DFT results

As measured, Fe2AlB2 (Cmmm) has a bulk modulus of 162.4 GPa (298 K, mechanical resonance). We ran r²SCAN on Fe2AlB2 [Cmmm] and found that its K_0 is 231 GPa.
When tetragonal H2RhTa2 [I4/mmm] is calculated with r²SCAN, the K_0 is 239 GPa.
When monoclinic Ni2O8Te3 [C2/c] is calculated with r2SCAN+U, the K_0 is 57 GPa.
When tetragonal Ag3Mg2 [I4/mmm] is calculated with r²SCAN, the K_0 is 76 GPa.
We ran PBEsol on trigonal Cu2P2Zr [P-3m1] and found that its K_0 is 146 GPa.
We ran r²SCAN on TmNi4In [F-43m] and found that its K_0 is 155 GPa.
When cubic Hf2InMo [Fm-3m] is calculated with r²SCAN, the K_0 is 145 GPa.
When orthorhombic Bi2CaO9Ta2 is calculated with r2SCAN+rVV10, the K_0 is 88 GPa.
We ran r²SCAN on tetragonal AsCaCoH [P4/nmm] and found that its K_0 is 66 GPa.
When triclinic Cl48Cs8IrK8Pb15 [P1] is calculated with r2SCAN+rVV10, the K_0 is 24 GPa.
When monoclinic O6WY2 is calculated with r²SCAN, the K_0 is 165 GPa.
We ran r²SCAN on triclinic B24O48PtSc7 [P1] and found that its K_0 is 45 GPa.
When Al2Se4Zn (defect chalcopyrite, I-4) is measured, the bulk modulus is 43.7 GPa (second-order Birch-Murnaghan fit, high-pressure X-ray diffraction). When cubic Al2Se4Zn [Fd-3m] is calculated with r2SCAN+rVV10, the K_0 is 78 GPa.
We ran r2SCAN+rVV10 on rhombohedral Hg5SeTe4 [R3m] and found that its K_0 is 45 GPa.
We ran PBEsol on orthorhombic Mo4N3 [Imm2] and found that its K_0 is 364 GPa.
When tetragonal Be4CdTe5 [I-4] is calculated with r²SCAN, the K_0 is 54 GPa.